Volume, by material and method

CuNb3O8 (P21/c): calculated: PBE0 11.75 Å³/atom; DFT (LDA) 11.04 Å³/atom; vdW-DF-cx 11.47 Å³/atom; HSE06+D3 11.39 Å³/atom; LAK 12 Å³/atom; hybrid DFT (HSE06) 11.75 Å³/atom; r²SCAN+D3 11.43 Å³/atom; rVV10 11.98 Å³/atom | lab: 11.67 Å³/atom (diffraction)
α-CrO(OH) (R3m): calculated: PBE+U 9.02 Å³/atom; r²SCAN+U+rVV10 8.59 Å³/atom; r²SCAN+U 8.69 Å³/atom; HSE06+D3 8.47 Å³/atom; r²SCAN+rVV10 8.55 Å³/atom; DFT-PBE 8.8 Å³/atom; DFT (r2SCAN) 8.65 Å³/atom | lab: 8.56 Å³/atom (300 K, diffraction); 8.67 Å³/atom (diffraction)
Sr2Pd2In (C2/c): calculated: DFT (r2SCAN) 25.7 Å³/atom; DFT-PBEsol 24.85 Å³/atom; DFT-PBE 26.35 Å³/atom; DFT (LDA) 23.94 Å³/atom; MACE-MPA-0 (machine-learned potential) 26.48 Å³/atom; SevenNet-0 (machine-learned potential) 26.43 Å³/atom; PET-OMat-S (machine-learned potential) 26.38 Å³/atom; r²SCAN+rVV10 25.23 Å³/atom | lab: 25.54 Å³/atom (diffraction)
LaOS (Cmce): calculated: hybrid DFT (HSE06) 19.4 Å³/atom; SevenNet-l3i5 (machine-learned potential) 19.65 Å³/atom; PET-MAD-S 1.6+D3(BJ) (machine-learned potential) 19.13 Å³/atom; DFT-PBE 19.71 Å³/atom; DFT-PBEsol 18.85 Å³/atom; SevenNet-0 (machine-learned potential) 19.63 Å³/atom; DFT (LDA) 18.64 Å³/atom; DFT (r2SCAN) 19.56 Å³/atom | lab: 19.43 Å³/atom (diffraction)
C4H3ClO4 (P21/c): calculated: r²SCAN+rVV10 11.81 Å³/atom | lab: 12.55 Å³/atom (180 K, diffraction)
C5H9N3 (P212121): calculated: r²SCAN+rVV10 7.95 Å³/atom | lab: 8.46 Å³/atom (120 K, diffraction)
TlFeC3O4N (P213): calculated: DFT (r2SCAN) 17.36 Å³/atom | lab: 17.35 Å³/atom (diffraction)
C12H10AgN3O5 (C2): calculated: r²SCAN+rVV10 9.89 Å³/atom | lab: 10.43 Å³/atom (100 K, diffraction); 10.73 Å³/atom (198 K, diffraction)